DFT results

We ran HSE06 on Y2Sn3 [Cmcm] and found that its computed band gap Eg is 0.00 eV. When Ta₃Re₄Si [Pmmm] is calculated with PBEsol, the density of electronic states g(E) within roughly 0.2 eV on either side of the Fermi level is 0.517 states/eV per atom. When Na₂H₁₆SO₁₂ [P1̄] (biaxially strained by +2.25% in the (001) plane) is calculated with rVV10, the strain energy per atom is 1.300 meV per atom and the direction-averaged in-plane stress σip (positive for tension) is 1.048 GPa. We ran LDA on CH₇N₇O₄ [Pc] and found that its computed lowest direct bandgap is 2.213 eV. As measured, C6N6O3 (P21) has a = 6.093, b = 7.504, c = 9.297 Å (293 K, on the paper's own axes). We ran r²SCAN+D3(BJ) on C₆N₆O₃ [P2₁] and found that its a is 5.917 Å, its b is 7.536 Å, its cell parameter along the c axis is 9.072 Å, its volumetric mass density is 1.754 g/cm3, its average nearest-neighbor distance is 1.257 Å and its angle β between the conventional lattice vectors a and c is 107.2 °. When ZrMnIrGe [F4̄3m] is calculated with PBEsol, the min. optical phonon freq. at Γ (imag. as negative) is 168.4 cm⁻¹. When Zr₄MoN₄ [I4/m] (biaxially strained by -0.75% in the (001) plane) is calculated with MS-PBEl, the density of electronic states g(E) within roughly 0.2 eV on either side of the Fermi level is 0.207 states/eV per atom, the strain energy per atom is 2.973 meV per atom and the direction-averaged in-plane stress σip (positive for tension) is -4.574 GPa. We ran BEEF-vdW on TlRhS₂ [R3m] (remark: doubtful: the gap is so narrow that the bands may be crossed or inverted) and found that its computed band gap Eg is 0.03 eV.